Within r2SCAN+rVV10, strontium metasilicate (SrSiO3) (Cmcm, no. 63) is found to have a volume of 14.7 Å³/atom. Experimentally, SrSiO3 (C2/c) has a volume of 14.92 Å³/atom (293 K, diffraction).

MgBeAl3BO8 (Pmn2_1, no. 31) was studied in DFT (r2SCAN), where its shear modulus equals 138 GPa and its Young's modulus equals 337 GPa.